monoclinic F1 In1 S4 Sb2 (space group C2/m, No. 12), electron transport / HSE06+SOC / Seebeck coefficient at 900 K (doping 1e+18 per cm³): -578 μV/K / Seebeck coefficient at 900 K (doping 1e+19 per cm³): -382 μV/K / Seebeck coefficient at 900 K (doping 1e+20 per cm³): -198 μV/K / Seebeck coefficient at 900 K (doping 1e+21 per cm³): -77 μV/K
chlorargyrite (silver(I) chloride) / DFT-r2SCAN / strongest Raman line efficiency: 0 ×10⁻⁹ per cm per sr / total Raman efficiency: 0 ×10⁻⁹ per cm per sr / mean electronic permittivity: 4.52; vs experiment: electronic permittivity = 3.97